{"compound": "rhombohedral MgBi2HfO6", "space_group": "R3", "system": "under +4.5% shear between [11-20] and [0001]", "method": "DD-RSH-CAM", "remark": "doubtful: the k-points may have missed a band edge, or a crossing of bands", "calculated Eg [eV]": 5.19}
{"compound": "tetragonal LiCuInAlTe4", "space_group": "I-4", "method": "hybrid DFT (HSE06)", "calculated Eg [eV]": 2.09}
{"compound": "Mg2AgInSe4", "space_group": "I-42m", "method": "hybrid DFT (HSE06)", "calculated Eg [eV]": 2.20}
{"compound": "monoclinic AlIn3P3Sb", "space_group": "Pm", "method": "DFT-PBEsol", "calculated Eg [eV]": 0.17}
{"compound": "trigonal Mg2Be2SSe3", "space_group": "P3m1", "method": "GW (G0W0@HSE06)", "calculated Eg [eV]": 4.84}
{"compound": "tetragonal ZrAsP", "space_group": "P4/nmm", "method": "HSE03", "calculated Eg [eV]": 0.00}
{"compound": "tetragonal Y3ZnIn2", "space_group": "P4/mmm", "method": "WC", "calculated Eg [eV]": 0.00}
{"compound": "orthorhombic SrN6", "space_group": "Fddd", "method": "hybrid DFT (HSE06)", "calculated Eg [eV]": 5.00}
{"compound": "rhombohedral LaPt4Al3", "space_group": "R-3m", "system": "ε_biax = +0.75% in the (11-20) plane", "method": "r2SCAN-L", "calculated Eg [eV]": 0.00}
{"compound": "monoclinic KRbLaYTe3S", "space_group": "Pm", "method": "HISS", "calculated Eg [eV]": 2.48}
{"compound": "tetragonal AgCuTl2S4", "space_group": "I-42m", "system": "ε_biax = +2.4% in the (001) plane", "method": "DFT (LDA)", "calculated Eg [eV]": 0.00}
{"compound": "orthorhombic NbPd2", "space_group": "Immm", "system": "ε_biax = -2% in the (100) plane", "method": "OFR2", "calculated Eg [eV]": 0.00}
{"compound": "monoclinic InAl4As2Sb3", "space_group": "Cm", "system": "uniaxial ε_[010] = +2%, ε⊥ = 0", "method": "CAM-B3LYP", "calculated Eg [eV]": 4.26}
{"compound": "L12 ZrPt3", "space_group": "Pm-3m", "system": "ε_biax = -1.5% in the (001) plane", "method": "DFT-PBEsol", "calculated Eg [eV]": 0.00}
{"compound": "Al3As2N", "space_group": "Cmc21", "method": "B1WC", "calculated Eg [eV]": 2.38}
{"compound": "tetragonal CaMgPd2Zn", "space_group": "I-4m2", "method": "hybrid DFT (HSE06)", "calculated Eg [eV]": 0.00}
{"compound": "orthorhombic titanium dioxide (TiO2)", "space_group": "Pna2_1", "method": "LDA+U", "calculated Eg [eV]": 3.67, "lab value": "TiO2 (anatase, I41/amd): band gap = 3.2 eV"}
{"compound": "chalcopyrite beryllium silicon nitride", "system": "at 10 GPa", "method": "LDA (VWN)", "calculated Eg [eV]": 3.49}
{"compound": "Ca3PCl3", "space_group": "Pm-3m", "method": "hybrid DFT (HSE06)", "calculated Eg [eV]": 2.78}
{"compound": "zinc-blende BP", "space_group": "F-43m", "method": "AM05", "calculated Eg [eV]": 1.19, "lab value": "band gap = 2.2 eV (powder, optical spectroscopy)"}
{"compound": "rhombohedral RbBaSrO6I", "space_group": "R3", "system": "lattice parameters set to CsBaSrO6I values", "method": "CAM-B3LYP", "calculated Eg [eV]": 6.99}
{"compound": "Au3Zn2", "space_group": "C2/m", "method": "hybrid DFT (HSE06)", "calculated Eg [eV]": 0.00}
{"compound": "monoclinic ScCuSSe", "space_group": "C2/m", "method": "hybrid DFT (HSE06)", "calculated Eg [eV]": 1.78}
{"compound": "monoclinic K2ScInO4", "space_group": "P2/m", "method": "DFT (LDA)", "calculated Eg [eV]": 2.83}